Calculated properties

[GGA-PBEsol] HfPtGe2 (P4/nmm, tetragonal): volume = 16.7 Å³/atom
[PET-OMAD-S (machine-learned potential)] HgZn4Te5 (Imm2, orthorhombic): lowest optical phonon at the zone centre (negative if imaginary) = 24.39 cm⁻¹, mean lattice thermal conductivity at 300 K = 2.559 W/(m K), mean lattice thermal conductivity at 300 K with a single isotope of each element = 2.594 W/(m K)
[PET-OMAD-S (machine-learned potential)] rhombohedral perovskite lanthanum gallate, -2% strain applied along the [0001] axis: volume = 11.8 Å³/atom; vs measured: unstrained LaGaO3 (R-3c): volume 11.91 Å³/atom (diffraction)
[r2SCANh] ScBiS3 (R3c, rhombohedral), +1.6% strain applied along the [1-100] axis: volume = 24.1 Å³/atom
[GGA-PBEsol] Sc4Hf2AlInC2 (I4/mmm, tetragonal): bulk modulus = 122 GPa
[rVV10] BiSb3S4Br4 (P1, triclinic): energy of formation = -0.67 eV/atom
[MS-PBEl] Ti2Ru2NiCuAl2 (P-4m2): energy of formation = -0.63 eV/atom
[GGA-PBEsol] Sc2GaN3 (P-3m1), +0.5% biaxial strain in the (0001) plane: volume = 10.6 Å³/atom
[HSEsol] CaYZn2Ge2 (P-3m1, trigonal), in the unit cell of CaYCu2Ge2: density of states within about 0.2 eV of the Fermi level = 0.284 states/eV per atom
[r²SCAN] iridium dioxide (Pa-3, cubic): density = 12.81 g/cm³, mean distance to the nearest neighbour = 1.997 Å, lattice constant a = 4.881 Å, mean distance from the Ir site to its 6 nearest neighbours = 1.997 Å; vs measured: IrO2 (P42/mnm): density 11.7 g/cm³
[r²SCAN] zirconium dioxide (Pbca, orthorhombic), in the unit cell of SnO2: computed smallest direct gap = 4.492 eV; vs measured: unstrained ZrO2 (monoclinic, P21/c): smallest direct gap 5.3 eV (electron energy loss spectroscopy)
[r²SCAN] BaSi6N8O (Imm2, orthorhombic), 9 GPa: lowest optical phonon at the zone centre (negative if imaginary) = 80.60 cm⁻¹, mean electronic relative permittivity = 3.975, long-wavelength refractive index (mean over directions) = 1.994